BiLi<sub>6</sub>RbO<sub>6</sub> (R-3m), on the lattice of KLi6BiO6 | PBEsol | calculated band gap: 1.53 eV
IrCoRu<sub>2</sub>Si<sub>8</sub> (R3m), at 3 GPa | PBE | calculated band gap: 0.00 eV
beta-SnS (Cmcm), +2.4% uniaxial strain along [001] | mBJ | calculated band gap: 0.86 eV [expt.: unstrained SnS (orthorhombic, Pnma): band gap 1.08 eV]
Cd4S3Te (R-3m) | PBEsol | calculated band gap: 0.00 eV
SiPCl (Ima2) | GW (G₀W₀@PBE) | calculated band gap: 2.71 eV
MoO3, sheet, +0.8% biaxial strain in its plane | PBE | calculated band gap: 2.05 eV
Al<sub>2</sub>Ta (P6<sub>2</sub>22), at 8 GPa | AM05 | calculated band gap: 0.00 eV
InNaO<sub>2</sub> (R-3m), on the lattice of AgInO2 | PBEsol | calculated band gap: 0.99 eV [expt.: InNaO2 (R-3m): optical gap 3.85 eV (from a Tauc plot, at an unstated temperature, by diffuse reflectance, on a powder)]
α-SnO (P4/nmm) | LDA (remark: doubtful: so small a gap may close between the k-points) | calculated band gap: 0.03 eV [expt.: band gap 0.7 eV]
Ge<sub>2</sub>Sb<sub>2</sub>SeTe<sub>4</sub> (Cm) | PBEsol (remark: doubtful: the gap is so narrow that the bands may be crossed or inverted) | calculated band gap: 0.07 eV [expt.: Ge2Sb2SeTe4 (alloy, R-3m): band gap 0.59 eV (film, FTIR reflectance and ellipsometry)]
Zn<sub>2</sub>MgS<sub>3</sub> (P3m1) | PBE0 | calculated band gap: 4.45 eV
ordered W<sub>0.75</sub>Mo<sub>0.25</sub>Se<sub>3</sub> (P4/mmm) | LDA | calculated band gap: 0.00 eV
CuPt-ordered InAlP2 (R3m), -1.2% biaxial strain in the (0001) plane | HSE06@PBE | calculated band gap: 1.93 eV [expt.: Al0.5In0.5P (alloy, F-43m): smallest direct gap 2.61 eV (film, 6e+17 carriers per cm³, p-type cladding layer in laser structure, photoreflectance)]
ordered AlP<sub>0.5</sub>As<sub>0.5</sub> (P3m1), +2.4% biaxial strain in the (0001) plane | HSE06@PBE | calculated band gap: 2.22 eV
ReNaS<sub>4</sub> (I4<sub>1</sub>/amd) | PBE | calculated band gap: 0.44 eV
YCs<sub>3</sub>Br<sub>6</sub> (Fm-3m) | PBEsol | calculated band gap: 4.08 eV